r²SCAN predicts that YTe$_{2}$ (C2/m, No. 12) has a volume of 35.4 Å³/atom.
r²SCAN predicts that AuCu$_{6}$O$_{8}$ (P2/m, No. 10) has a volume of 11.6 Å³/atom.
r2SCAN+rVV10 gives Sb$_{20}$S$_{3}$F$_{54}$ (P1, No. 1) a volume of 16.4 Å³/atom.
r²SCAN gives Fe9GaGe2 (P4/mmm) a volume of 12.2 Å³/atom.
r²SCAN gives CoAs (Pnma, No. 62) a volume of 13.2 Å³/atom. In the lab, CoAs (Pnma) shows a volume of 13.52 Å³/atom (diffraction).
r²SCAN predicts that AlLu$_{3}$O$_{6}$ (Cmc2$_{1}$, No. 36) has a volume of 12.4 Å³/atom.
r²SCAN predicts that SnScAgSe$_{4}$ (Imma, No. 74) has a volume of 25.7 Å³/atom.
r²SCAN gives Zr$_{2}$LaN$_{3}$ (Immm, No. 71) a volume of 13.9 Å³/atom.
r²SCAN gives K$_{3}$VO$_{8}$ (I-42m, No. 121) a volume of 14.2 Å³/atom.
r²SCAN gives WNb$_{2}$B$_{2}$ (P4/mbm, No. 127) a volume of 12.3 Å³/atom.
r2SCAN+U predicts that Zn$_{6}$La$_{10}$O$_{21}$ (P2$_{1}$, No. 4) has a volume of 14.4 Å³/atom.
LDA gives PdIr$_{2}$ (P-3m1, No. 164) a volume of 13.9 Å³/atom.
r²SCAN gives FeMn$_{4}$BaGe$_{2}$Sb (P4mm, No. 99) a volume of 19.9 Å³/atom.
r2SCAN+rVV10 predicts that GaZnPt (Pnma, No. 62) has a volume of 15.0 Å³/atom.
r2SCAN+rVV10 predicts that SiP$_{2}$O$_{7}$ (P6$_{3}$/m, No. 176) has a volume of 11.4 Å³/atom. Experimentally, SiP2O7 (P21/c) has a volume of 10.88 Å³/atom (diffraction).
r2SCANh gives SnBe$_{24}$Zn$_{7}$Te$_{32}$ (P-43m, No. 215) a volume of 24.4 Å³/atom.